DFT results

Task: estimate the SevenNet-0+D3(BJ) (machine-learned potential) result for rhombohedral Cs2CdTe2O6 [No. 166] (remark: without LO-TO splitting).
Answer: highest phonon wavenumber at q = 0 (without LO–TO splitting) 733 cm^-1

Task: estimate the LDA result for 2H-WSe2 (remark: without LO-TO splitting).
Answer: highest phonon wavenumber at q = 0 (without LO–TO splitting) 311 cm^-1
Measurements on WSe2 (P63/mmc) find a highest zone-centre phonon of 310 cm⁻¹ (resonant Raman scattering).